formula & space group & case & measured & theory & remark & result \\
\hline
PbSb$_{2}$Nb$_{2}$O$_{9}$ & I4/mmm & - & - & PBE+D3(BJ) & - & directional harmonic mean hole mass ⟨1/m$_{h}$*⟩⁻¹ 0.770 m₀ \\
ScP$_{2}$S$_{4}$Cl & P4/mmm & - & - & LDA & doubtful: it includes the strain energy of another functional's geometry & E$_{form}$ -0.65 eV per atom \\
ordered W$_{0.5}$Mo$_{0.5}$S$_{0.5}$Se$_{1.5}$ & Cm & - & - & PBE+D3(BJ) & - & E$_{form}$ -0.71 eV per atom \\
TiNbSi4 & F222 & +0.75% uniaxial strain along [001] & - & SevenNet-l3i5 (machine-learned potential) & - & E$_{strain}$ 0.790 meV per atom; uniaxial stress (tension positive) 2.311 GPa \\
L12 MnPt3 & Pm-3m & at 3 GPa & MnPt3 (Cu3Au type, Pm-3m) at ambient pressure: saturation moment per atom 1.03 μB (77 K) & GGA-PBEsol & - & net spin moment 1.04 Bohr magnetons per atom \\
SiCO$_{4}$ & Cc & - & - & PBE0@PBE & - & computed band-gap energy 9.61 eV \\
Ir$_{2}$CoAl$_{3}$ & C2/m & uniaxial strain ε = -1.2% along [010] & - & SevenNet-0 (machine-learned potential) & - & E$_{strain}$ 0.457 meV per atom; uniaxial stress (tension positive) -0.918 GPa \\
VO$_{2}$(R) & - & uniaxial strain ε = +1% along [100] & - & LDA & - & density of states within about 0.2 eV of the Fermi energy 0.677 states/eV per atom; spin polarisation in the vicinity of the Fermi level 42.87 %; highest spin moment of any atom 0.824 Bohr magnetons \\
MgSiO$_{3}$ & Cm & - & MgSiO3 (Pbca): volume 10.41 Å³/atom (diffraction) & rigid-ion Morse (force field) & - & cell volume per atom 10.1 Å3/atom \\
anti-Ruddlesden-Popper Ba4Sb2O & I4/mmm & -3% uniaxial strain along [110] & - & MACE-MPA-0 (machine-learned potential) & - & E$_{strain}$ 5.950 meV per atom; uniaxial stress (tension positive) -1.754 GPa \\
ScInAl$_{4}$N$_{6}$ & Cm & +0.75% equibiaxial strain in (010) & - & PET-MAD-S 1.6 (machine-learned potential) & - & cell volume per atom 11.8 Å3/atom \\
Zn3Ga & Immm & +1% biaxial strain in the (001) plane & - & GGA-PBE & doubtful & E$_{strain}$ 0.978 meV per atom \\